At the HSE06 level, 2H-CuAlO$_{2}$ in P6$_{3}$/mmc (+1% biaxial strain in the (10-10) plane) shows a cell length c of 11.42 Å, a density ρ of 5.019 g/cc, a mean nearest-neighbour (NN) spacing of 1.890 Å, a shortest Al–X distance (X in the first shell) of 1.905 Å, a maximum distance from Al to its first-shell neighbors of 1.922 Å and a lattice strain Δd/d$_{0}$ of the (10$\bar{1}$0) planes of -0.492 %. In experiments on unstrained CuAlO2 (P63/mmc), a = 2.863, c = 11.314 Å. In experiments on unstrained CuAlO2 (rhombohedral, R-3m), the density is 5.104 g/cm³ (X-ray). According to PBEsol, MgY$_{2}$Ni$_{9}$ in R3m (+0.75% biaxial strain in the (10-10) plane) has a cell length c of 23.85 Å, a density ρ of 7.511 g/cc, a mean nearest-neighbour (NN) spacing of 2.502 Å, a shortest Ni–X distance (X in the first shell) of 2.398 Å, a maximum distance from Ni to its first-shell neighbors of 2.466 Å and a lattice strain Δd/d$_{0}$ of the (10$\bar{1}$0) planes of -0.665 %. At the r²SCAN level, MgHf$_{2}$Ni$_{4}$Al in P$\bar{3}$m1 (+0.5% biaxial strain in the (10-10) plane) shows a cell length c of 7.990 Å, a density ρ of 9.142 g/cc, a mean nearest-neighbour (NN) spacing of 2.513 Å, a shortest Ni–X distance (X in the first shell) of 2.460 Å, a maximum distance from Ni to its first-shell neighbors of 2.805 Å and a lattice strain Δd/d$_{0}$ of the (10$\bar{1}$0) planes of -0.490 %. According to r²SCAN, MgZn$_{4}$SSe$_{4}$ in R3m (-0.75% biaxial strain in the (10-10) plane) has a cell length c of 48.83 Å, a density ρ of 4.674 g/cc, a mean nearest-neighbour (NN) spacing of 2.419 Å, a shortest Se–X distance (X in the first shell) of 2.437 Å, a maximum distance from Se to its first-shell neighbors of 2.560 Å and a lattice strain Δd/d$_{0}$ of the (10$\bar{1}$0) planes of 0.615 %. At the r²SCAN level, VNi$_{6}$Si in P4/mmm (-1.6% uniaxial strain along [100]) shows a cell length c of 7.002 Å, a density ρ of 8.432 g/cc, a mean nearest-neighbour (NN) spacing of 2.452 Å, a shortest Si–X distance (X in the first shell) of 2.446 Å, a maximum distance from Si to its first-shell neighbors of 2.478 Å and a mean transverse normal strain of 0.613 %. According to HSE06, chalcopyrite MgSiP$_{2}$ (-0.5% uniaxial strain along [100]) has a cell length c of 10.20 Å, a density ρ of 2.293 g/cc, a mean nearest-neighbour (NN) spacing of 2.319 Å, a shortest P–X distance (X in the first shell) of 2.246 Å, a maximum distance from P to its first-shell neighbors of 2.247 Å and a mean transverse normal strain of 0.193 %. Experiment gives unstrained MgSiP2 (chalcopyrite, I-42d) c = 10.095 Å (298 K) and a density of 2.296 g/cm³ (X-ray). At the PBEsol level, LiGe2 in R-3m (remark: doubtful) shows a cell length c of 13.05 Å. At the r²SCAN level, CuNiO$_{2}$ in I4$_{1}$22 (+3% biaxial strain in the (100) plane) shows a cell length c of 10.37 Å, a density ρ of 6.227 g/cc, a mean nearest-neighbour (NN) spacing of 1.901 Å, a shortest O–X distance (X in the first shell) of 1.886 Å, a maximum distance from O to its first-shell neighbors of 1.946 Å and a lattice strain Δd/d$_{0}$ of the (100) planes of -4.789 %. According to r²SCAN, AgCuAu3Sn3 in P3m1 (-3% biaxial strain in the (10-10) plane) has a cell length c of 10.63 Å, a density ρ of 11.08 g/cc, a mean nearest-neighbour (NN) spacing of 2.683 Å, a shortest Ag–X distance (X in the first shell) of 2.807 Å, a maximum distance from Ag to its first-shell neighbors of 2.826 Å and a lattice strain Δd/d$_{0}$ of the (10$\bar{1}$0) planes of 5.011 %. According to rev-vdW-DF2, Sn$_{2}$HfF$_{8}$ in C2/m (remark: doubtful) has a cell length c of 5.059 Å. According to r²SCAN, Co$_{2}$NiAl$_{5}$ in I4mm (+1.2% uniaxial strain along [100]) has a cell length c of 12.12 Å, a density ρ of 5.239 g/cc, a mean nearest-neighbour (NN) spacing of 2.477 Å, a shortest Co–X distance (X in the first shell) of 2.447 Å, a maximum distance from Co to its first-shell neighbors of 3.043 Å and a mean transverse normal strain of -0.586 %. According to r²SCAN, In3AuAl3Ge2 in P-62m (+2.4% biaxial strain in the (10-10) plane) has a cell length c of 4.362 Å, a density ρ of 6.893 g/cc, a mean nearest-neighbour (NN) spacing of 2.733 Å, a shortest In–X distance (X in the first shell) of 2.834 Å, a maximum distance from In to its first-shell neighbors of 3.734 Å and a lattice strain Δd/d$_{0}$ of the (10$\bar{1}$0) planes of -1.927 %. At the r²SCAN level, La3AuN3 in P4/mmm (+1.5% axial strain in the [100] direction) shows a cell length c of 9.084 Å, a density ρ of 8.364 g/cc, a mean nearest-neighbour (NN) spacing of 2.336 Å, a shortest N–X distance (X in the first shell) of 2.090 Å, a maximum distance from N to its first-shell neighbors of 2.677 Å and a mean transverse normal strain of -0.387 %. According to r²SCAN, MgCuZn$_{2}$Se$_{4}$ in I$\bar{4}$2m (-1% uniaxial strain along [100]) has a cell length c of 11.58 Å, a density ρ of 4.829 g/cc, a mean nearest-neighbour (NN) spacing of 2.431 Å, a shortest Cu–X distance (X in the first shell) of 2.398 Å, a maximum distance from Cu to its first-shell neighbors of 2.398 Å and a mean transverse normal strain of 0.461 %. At the HSE06+D3 level, urea (CH$_{4}$N$_{2}$O) in P$\bar{4}$2$_{1}$m shows a cell length c of 4.664 Å, a density ρ of 1.405 g/cc, a mean nearest-neighbour (NN) spacing of 1.074 Å, a shortest O–X distance (X in the first shell) of 1.264 Å and a maximum distance from O to its first-shell neighbors of 1.264 Å. In experiments on CH4N2O (P-421m), a = 5.578, c = 4.686 Å (293 K, diffraction). At the rev-vdW-DF2 level, H$_{4}$NI phase III (remark: doubtful) shows a cell length c of 4.351 Å. In experiments on it, a = 6.18, c = 4.37 Å (tetragonal (B25), low-temperature phase, below -42.5 °C). At the HSE06 level, Al$_{7}$PSb$_{6}$ in I$\bar{4}$m2 (+1.5% uniaxial strain along [100]) shows a cell length c of 42.15 Å, a density ρ of 4.008 g/cc, a mean nearest-neighbour (NN) spacing of 2.618 Å, a shortest P–X distance (X in the first shell) of 2.473 Å, a maximum distance from P to its first-shell neighbors of 2.491 Å and a mean transverse normal strain of -0.379 %. According to r²SCAN, Mo$_{4}$AlRuN$_{2}$ in P$\bar{6}$m2 (-0.5% uniaxial strain along [11-20]) has a cell length c of 14.61 Å, a density ρ of 8.896 g/cc, a mean nearest-neighbour (NN) spacing of 2.304 Å, a shortest N–X distance (X in the first shell) of 2.139 Å, a maximum distance from N to its first-shell neighbors of 2.190 Å and a mean transverse normal strain of 0.198 %. At the r²SCAN level, BaGe$_{3}$O$_{4}$ in P$\bar{6}$2c (+2.4% biaxial strain in the (10-10) plane) shows a cell length c of 5.840 Å, a density ρ of 5.012 g/cc, a mean nearest-neighbour (NN) spacing of 2.027 Å, a shortest Ba–X distance (X in the first shell) of 2.755 Å, a maximum distance from Ba to its first-shell neighbors of 2.920 Å and a lattice strain Δd/d$_{0}$ of the (10$\bar{1}$0) planes of -2.522 %. According to r²SCAN, Rb$_{2}$K$_{2}$CdBi$_{2}$ in R$\bar{3}$m (+2% biaxial strain in the (10-10) plane) has a cell length c of 30.71 Å, a density ρ of 3.636 g/cc, a mean nearest-neighbour (NN) spacing of 3.310 Å, a shortest Cd–X distance (X in the first shell) of 2.760 Å, a maximum distance from Cd to its first-shell neighbors of 2.760 Å and a lattice strain Δd/d$_{0}$ of the (10$\bar{1}$0) planes of -1.052 %. At the r²SCAN level, Ni$_{12}$AlP$_{3}$ in P4/mmm (+0.8% biaxial strain in the (100) plane) shows a cell length c of 14.00 Å, a density ρ of 8.113 g/cc, a mean nearest-neighbour (NN) spacing of 2.407 Å, a shortest Ni–X distance (X in the first shell) of 2.353 Å, a maximum distance from Ni to its first-shell neighbors of 2.547 Å and a lattice strain Δd/d$_{0}$ of the (100) planes of -0.875 %. According to PBEsol, Li2EuGeS4 in I-42m (-0.75% biaxial strain in the (100) plane) has a cell length c of 7.392 Å, a density ρ of 3.925 g/cc, a mean nearest-neighbour (NN) spacing of 2.367 Å, a shortest S–X distance (X in the first shell) of 2.223 Å, a maximum distance from S to its first-shell neighbors of 2.419 Å and a lattice strain Δd/d$_{0}$ of the (100) planes of 0.476 %. As measured, unstrained Li2EuGeS4 (tetragonal, I-42m) has a = 6.545, c = 7.696 Å (173 K) and a density of 3.694 g/cm³ (173 K, calculated from X-ray cell). At the PBEsol level, wurtzite CdS in P63mc (-2% biaxial strain in the (10-10) plane) shows a cell length c of 6.586 Å, a density ρ of 4.920 g/cc, a mean nearest-neighbour (NN) spacing of 2.511 Å, a shortest Cd–X distance (X in the first shell) of 2.511 Å, a maximum distance from Cd to its first-shell neighbors of 2.516 Å and a lattice strain Δd/d$_{0}$ of the (10$\bar{1}$0) planes of 2.300 %. When unstrained CdS (P63mc) is measured, the density is 4.82 g/cm³ (300 K). When unstrained CdS (wurtzite, P63mc) is measured, a = 4.13, c = 6.74 Å (300 K). According to r²SCAN, SrLaCu$_{2}$Ge$_{12}$ in I4/mmm (-1% biaxial strain in the (100) plane) has a cell length c of 13.18 Å, a density ρ of 6.218 g/cc, a mean nearest-neighbour (NN) spacing of 2.587 Å, a shortest Cu–X distance (X in the first shell) of 2.622 Å, a maximum distance from Cu to its first-shell neighbors of 2.916 Å and a lattice strain Δd/d$_{0}$ of the (100) planes of 1.492 %.